Computed values

| compound | space group | case | theory | remark | result | measured |
|---|---|---|---|---|---|---|
| Al5NiNbTi | P2, No. 3 | - | PBEsol | - | DOS within ~0.2 eV of EF 0.696 states/eV per atom | - |
| Y3CoInS7 | P63 | - | PBEsol | - | ΔHf -1.48 eV per atom | - |
| Bi12HfO20 | I23 | - | PBEsol | - | harmonic average of the effective mass of holes over crystal directions 0.881 m₀ | - |
| Mo2W2TiTa | I4/mmm, No. 139 | - | r2SCAN | - | a-axis lattice constant 4.490 Å; unit cell dimension c 19.06 Å; mass density 13.63 g cm⁻³; average nearest-neighbor distance ⟨dNN⟩ 2.733 Å | - |
| FeSbSe | P2_1/c, No. 14 | -2.4% (001) biaxial strain | PBEsol | - | mean atomic volume 16.8 Å³/atom | - |
| Pb2I3Br | P-3m1, No. 164 | at the lattice parameters of Ba2I3Br | r2SCAN-L | - | computed direct band gap 1.532 eV | - |
| zinc-blende niobium nitride | - | at 1.5 gigapascals | PET-MAD-S 1.6 (machine-learned potential) | - | mean atomic volume 13.3 Å³/atom | NbN (Fm-3m) at ambient pressure: volume = 10.50 Å³/atom (diffraction) |
| Ir6CrZr | P4/mmm, No. 123 | - | LDA | - | mean atomic volume 14.1 Å³/atom | - |
| Mo2NbSi3C6 | P3m1, No. 156 | - | PET-OMat-S (machine-learned potential) | - | mean atomic volume 11.9 Å³/atom | - |
| Mg6S5Se | C2/m, No. 12 | - | vdW-DF2 | - | ΔHf -1.61 eV per atom | - |
| NaGeP | P6_3mc, No. 186 | - | HSE06 | - | computed VBM–CBM gap 1.10 eV | - |
| Ni6TiHf4Mg | Imm2, No. 44 | -0.5% (001) biaxial strain | PBEsol | - | DOS within ~0.4 eV of EF 0.790 states/eV per atom; strain energy per atom 0.536 meV/atom; avg. in-plane stress (+ = tension) -1.015 GPa | - |
| C15 Co2Zr | - | +1% (001) biaxial strain | HSE12 | - | DOS within ~0.2 eV of EF 0.591 states/eV per atom; strain energy per atom 1.761 meV/atom; avg. in-plane stress (+ = tension) 2.088 GPa | - |
| NbTa2TiS8 | P2/m, No. 10 | - | r2SCAN+D3(BJ)-ATM | - | mean atomic volume 19.5 Å³/atom | - |
| C5H10N2NiO8 | P-1, No. 2 | at 4 gigapascals | r2SCAN+rVV10 | - | maximum local spin moment 1.696 μ_B | - |
| PbZnCdSe4 | I-4, No. 82 | - | HSE06 | - | computed VBM–CBM gap 1.10 eV | - |
| Pt4GeSe5 | R-3m | - | PBEsol | doubtful | DOS within ~0.2 eV of EF 0.442 states/eV per atom | - |
| TaGaPb4O8 | Cmmm, No. 65 | at 4 gigapascals | r2SCAN | - | distance from lead to the furthest atom in its first coordination sphere 2.764 Å; relative volume change -2.666 % | - |
| CuRhMg2O6 | R3, No. 146 | - | PET-OMat-S (machine-learned potential) | without LO-TO splitting | highest optical phonon frequency at Γ 581 cm-1 | - |
| Ga2Al3N5 | I-4m2, No. 119 | - | PBEsol | - | mean atomic volume 10.8 Å³/atom | - |
| AlKSe2 | I-42d, No. 122 | - | PBEsol | - | harmonic average of the effective mass of holes over crystal directions 0.659 m₀; C11 67.60 GPa; C12 23.26 GPa; C13 19.52 GPa; C33 22.71 GPa | - |
| Al2PtRh | Fm-3m, No. 225 | - | HSE06 | - | ΔHf -1.19 eV per atom | - |
| GaIn3P2As2 | Cmm2, No. 35 | - | r2SCAN | - | ΔHf -0.38 eV per atom | - |
| OsP6O12 | R-3, No. 148 | - | r2SCAN+D3(BJ) | - | net spin moment 0.11 μ_B/atom | - |